compound	space group	system	method	remark	result	measured
Ba2 O6 Ti1 Zr1	#99	Nb at the Zr position (Nb_Zr), on 1 of 4 sublattice sites	r²SCAN	-	calculated maximum bandgap in the neighbourhood of the Fermi energy 2.764 eV; calculated energy gap between occupied and unoccupied states 0.000 eV	undoped Ba2 O6 Ti1 Zr1 (alloy, Pm-3m): band gap 3.3 eV (diffuse reflectance)
Nb2IrSi2	P4/mbm	(100) surface, 12.2 Å film	r²SCAN	-	calculated band-gap energy 0.0 eV	-
Ta6Mo	-	(10-11) film, about 8 Å thick ({653} on the underlying cubic axes), with V for the outermost Ta	GGA-PBEsol	-	calculated band-gap energy 0.0 eV	-
F6 Fr2 Lu1 Rb1	#225	-	GGA-PBEsol	without LO-TO splitting	highest-frequency Γ mode without LO–TO splitting 489 cm⁻¹	-
Ta4CoP	I422	-	SCAN+rVV10	-	electronic density of states near the Fermi level (within about 0.4 eV) 0.594 states/eV per atom	-
MoCo2Ni	I-4m2	-	GGA-PBEsol	without LO-TO splitting	highest-frequency Γ mode without LO–TO splitting 251 cm⁻¹	-
PdTe2	P-3m1	Ir substituting for Pd, 16.7% Ir	HSEsol	-	electronic density of states near the Fermi level (within about 0.4 eV) 0.310 states/eV per atom	-
Cu1 Mg1 P1(110) surface	#216	8.2 Å thick	N12-SX	-	calculated min. direct gap 1.215 eV	-
ordered Hg0.25Zn0.75Se(11-20) surface	#156	8.1 Å thick	N12	-	CBM depth below vacuum 3.9 eV	-
Au1 Sb1 Sn2(11-20) surface	#166	4.2 Å thick	HISS	doubtful: it includes the strain energy of another functional's geometry	E_surf 0.4 J/m²	-
Ba3 Nb2 O9 Sr1	#164	Sc at the Ba position (Sc_Ba) (12-fold site), on 1 of 9 sublattice sites	r2SCAN+D3(BJ)-ATM	-	net spin magnetization integrated over the cell 1 Bohr magnetons; highest spin moment of any atom 0.081 Bohr magnetons	-
In1 N8 Sc6 Y1	#160	neutral In-on-Sc antisite defect (In_Sc) (site 3 of 6), cell size N_atoms = 48	r²SCAN	-	average outward displacement of the defect's nearest neighbors 0.066 angstrom; largest displacement of a host atom 0.066 angstrom	-